Computed values

We ran GGA-PBEsol on monoclinic AuV2 [C2/m, No. 12] (-0.5% isotropic strain within the (100) plane) and found that its V/N is 14 Å³/atom.

In the lab, SnO2 (P42/mnm) shows a volume of 11.91 Å³/atom (diffraction). When SnO2 [I4/m] is calculated with rigid-ion Morse (force field), the V/N is 15 Å³/atom.

We ran r²SCAN on hexagonal Pt5Yb [P6/mmm, No. 191] and found that its V/N is 18 Å³/atom.

We ran rev-vdW-DF2 on triclinic AlBrI2 [P-1, No. 2] (under 8 GPa) and found that its V/N is 27 Å³/atom.

When trigonal Sn3S2Te [P-3m1, No. 164] is calculated with optB88-vdW, the V/N is 28 Å³/atom.

We ran PET-OMat-S (machine-learned potential) on tetragonal TiW3Zr2C6 [P4mm, No. 99] (+2% isotropic strain within the (100) plane) and found that its V/N is 11 Å³/atom.

We ran GGA-PBEsol on HfNbMn2 [P4/mmm] and found that its V/N is 14 Å³/atom.

Experimentally, Nb2NiO6 (Pbcn) has a volume of 11.09 Å³/atom (diffraction). When tetragonal Nb2NiO6 [P-421m, No. 113] is calculated with MACE-MPA-0 (machine-learned potential), the V/N is 12 Å³/atom.

We ran PET-OMat-S (machine-learned potential) on orthorhombic Mg4Cd4Se7Te [Pmm2, No. 25] and found that its V/N is 29 Å³/atom.

We ran GGA-PBEsol on rhombohedral HgCd6S3Te4 [R3m, No. 160] and found that its V/N is 30 Å³/atom.

When monoclinic NbTi2SiGe5 [C2, No. 5] (under 8 GPa) is calculated with r2SCAN+rVV10, the V/N is 15 Å³/atom.

When monoclinic C3HClTe3 [P21/c, No. 14] is calculated with r2SCAN+D3(BJ), the V/N is 23 Å³/atom.